Simulation summary

Task: estimate the CHGNet 0.3.0 (machine-learned potential) result for 2H-LiNbS2 in P63/mmc (-3.6% uniaxial strain along [11-20]) (remark: without LO-TO splitting).
Answer: highest zone-center phonon 325 cm-1

Task: estimate the PET-MAD-S 1.6 (machine-learned potential) result for Cl1 Sc1 Te3 Zn2 in P-6m2, #187 (remark: without LO-TO splitting).
Answer: highest zone-center phonon 351 cm-1

Task: estimate the PBE+D3(BJ)-ATM result for argutite (GeO2) (ε_biax = +0.5% in the (001) plane) (remark: without LO-TO splitting).
Answer: highest zone-center phonon 796 cm-1
In the lab, unstrained GeO2 (rutile-type, P42/mnm) shows a highest zone-centre phonon of 873 cm⁻¹ (300 K, micro-Raman spectroscopy).

Q: What does r2SCAN+rVV10 give for Sb2STe2 in R3m (at 6 GPa) (remark: without LO-TO splitting)?
A: The highest zone-center phonon is 230 cm-1.

Task: estimate the r²SCAN result for the tantalum tungsten germanide TaWGe2 in P4/mmm, #123 (remark: without LO-TO splitting).
Answer: highest zone-center phonon 260 cm-1

Q: What does PET-OMat-S (machine-learned potential) give for Al2Rh intermetallic in P4/mmm, #123 (remark: without LO-TO splitting)?
A: The highest zone-center phonon is 361 cm-1.

Q: What does SevenNet-0 (machine-learned potential) give for Bi2 O8 Sb1 Ta1 in Cm, #8 (remark: without LO-TO splitting)?
A: The highest zone-center phonon is 853 cm-1.

Q: What does LDA give for InAl2N3 in Immm (remark: without LO-TO splitting)?
A: The highest zone-center phonon is 686 cm-1.

Q: What does MACE-MPA-0 (machine-learned potential) give for the lead hafnium titanium oxide Pb2HfTiO6 in Amm2, #38 (remark: without LO-TO splitting)?
A: The highest zone-center phonon is 686 cm-1.

Q: What does PET-OMAD-S (machine-learned potential) give for Y2Sc2GaN5 in I4/mmm (remark: without LO-TO splitting)?
A: The highest zone-center phonon is 760 cm-1.

Q: What does MEAM (force field) give for MnFe intermetallic in P4/mmm, #123 (+2.4% strain along [001], no Poisson relaxation) (remark: without LO-TO splitting)?
A: The highest zone-center phonon is 198 cm-1.

Task: estimate the PBE+D3(BJ) result for As1 Hf1 I1 in P3m1, #156 (+2% (0001) biaxial strain, out-of-plane dimension fixed) (remark: without LO-TO splitting).
Answer: highest zone-center phonon 205 cm-1

Task: estimate the GGA-PBEsol result for PbTi2SnO6 in P4/mmm (remark: without LO-TO splitting).
Answer: highest zone-center phonon 772 cm-1

Task: estimate the PET-OMat-S (machine-learned potential) result for F4 Ni3 O2 in Pmn2_1, #31 (remark: not the ground state; without LO-TO splitting).
Answer: highest zone-center phonon 535 cm-1

Q: What does GGA-PBE give for the hafnium silicide HfSi in Cmmm, #65 (lattice fixed to that of TiSi) (remark: without LO-TO splitting)?
A: The highest zone-center phonon is 400 cm-1.

Task: estimate the GGA-PBEsol result for a sheet of ZrS2 (+3% biaxial strain in its plane) (remark: without LO-TO splitting).
Answer: highest zone-center phonon 352 cm-1